We ran PET-OMAD-S (machine-learned potential) on 6H-SiC (P63mc) (+0.8% biaxial strain in the (0001) plane) and found that its mean atomic volume is 10.5 Å^3/atom. In the lab, unstrained SiC (6-layer polytype, P63mc) shows a volume of 10.36 Å³/atom (diffraction). We ran AM05 on CaLiPb (P-6m2, No. 187) and found that its mean atomic volume is 25.5 Å^3/atom. In the lab, it shows a volume of 25.73 Å³/atom (293 K, diffraction). We ran DFT-PBEsol on SiO2 (silica) (Ima2, No. 46) and found that its mean atomic volume is 18.2 Å^3/atom. Measurements on SiO2 (P3121) find a volume of 12.58 Å³/atom (diffraction). When AlB2N3 (Cm) is calculated with DFT (LDA), the mean atomic volume is 8.7 Å^3/atom. We ran PET-OMAD-S (machine-learned potential) on Sn3GeSi2N8 (Pm) (-1.5% biaxial strain in the (001) plane) and found that its mean atomic volume is 13.4 Å^3/atom. We ran PET-OMat-S (machine-learned potential) on In2Al3N5 (R3m) and found that its mean atomic volume is 12.7 Å^3/atom. When zinc-blende ZnO ((110) biaxial strain, ε = -1.5%) is calculated with DFT (LDA), the mean atomic volume is 11.2 Å^3/atom. Measurements on unstrained ZnO (P63mc) find a volume of 11.90 Å³/atom (298 K, diffraction). When Ni (nickel) is calculated with PET-OMat-S (machine-learned potential), the mean atomic volume is 10.8 Å^3/atom. Measurements on Ni (Fm-3m) find a volume of 10.94 Å³/atom (diffraction). When InSc2AlN4 (P3m1) is calculated with PET-OMAD-S (machine-learned potential), the mean atomic volume is 13.5 Å^3/atom. When ordered Zr0.25Ti0.75N (C2/m, No. 12) is calculated with PET-MAD-S 1.6 (machine-learned potential), the mean atomic volume is 10.2 Å^3/atom. We ran rigid-ion Morse (force field) on Ba2O6TiZr (P4/mmm, No. 123) (at a pressure of 8 GPa) and found that its mean atomic volume is 13.3 Å^3/atom. We ran PET-OMAD-S (machine-learned potential) on LaOS (Cmce, No. 64) ((001) biaxial strain, ε = -2.25%) and found that its mean atomic volume is 18.8 Å^3/atom. Measurements on unstrained LaOS (Cmce) find a volume of 19.43 Å³/atom (diffraction). We ran DFT-r2SCAN on NiAs-type aluminum phosphide (P63/mmc, No. 194) and found that its mean atomic volume is 16.0 Å^3/atom. We ran DFT-r2SCAN on Al2As3Ga4P3 (P1, No. 1) (uniaxially strained by -1% along [010]) and found that its mean atomic volume is 21.4 Å^3/atom. When TaTi (P3m1, No. 156) is calculated with PET-OMat-S (machine-learned potential), the mean atomic volume is 18.0 Å^3/atom. When ordered Si0.5Ge0.25Sn0.25 (Cm, No. 8) (uniaxially strained by +0.5% along [100]) is calculated with MACE-MPA-0 (machine-learned potential), the mean atomic volume is 24.3 Å^3/atom.